DFT results

| crystal | space group | system | method | remark | result | lab value |
|---|---|---|---|---|---|---|
| tetragonal Zr2N | I41/amd | - | r2SCAN | - | density of states within about 0.2 eV of the Fermi level 0.401 states/eV per atom | - |
| orthorhombic ordered ZnSe0.75Te0.25 | Amm2 | neutral zinc vacancy (next to 2 Se and 2 Te), periodic cell with 32 atoms | PBEsol | - | calculated widest gap near the Fermi level 0.674 eV; calculated gap between filled and empty levels 0.000 eV | - |
| rhombohedral LaAlO3 | R-3c | ruthenium at the aluminum position, dopant: Ru, 25% | SCAN | - | net spin moment of the cell 1 μB; largest spin moment on one atom 0.774 μB | - |
| chalcopyrite ZnGeP2 | I-42d | Cd substituting for Ge, 12.5% Cd | r2SCAN+D3(BJ)-ATM | - | calculated widest gap near the Fermi level 1.109 eV; calculated gap between filled and empty levels 0.000 eV | undoped ZnGeP2 (I-42d): band gap = 2.0 eV (single crystal, absorption edge and electroreflectance) |
| InAl2Sb3 | Imm2 | (010) surface, 20.0 Å film | r2SCAN | - | mean distance to the nearest neighbour 2.692 Å; distance between the film's outermost nuclei 18.54 Å; shortest distance between two atoms 2.645 Å | - |
| Au5Cu | - | (100) film, about 10 Å thick, with Zn for the outermost Au | WC | doubtful | density of states within about 0.2 eV of the Fermi level 0.321 states/eV per atom | - |
| tetragonal BaMgGa | P4/nmm | cadmium at the gallium position, 1 out of 8 | r2SCAN | - | substitution energy 0.30 eV | - |
| (11-20)-oriented trigonal SrAlSiH surface | P3m1 | film 8.4 angstroms in thickness | HLE17 | - | ionization energy 4.76 eV | - |
| HfNbZn2 | P4/mmm | neutral Zn vacancy, 32-atom cell | r2SCAN+D3(BJ)-ATM+SOC | - | density of states within about 0.4 eV of the Fermi level 0.628 states/eV per atom | - |
| KSnH | Ama2 | (100) surface, 9.3 Å film | LDA | - | electron affinity 3.00 eV | - |
| cubic W3Ir | Pm-3n | - | PBEsol | - | volume 15.4 Å³ per atom | - |
| (110)-oriented cubic MgRh2In surface | Fm-3m | film 6.6 angstroms in thickness | vdW-DF3-opt1 | - | calculated band gap 0.00 eV | - |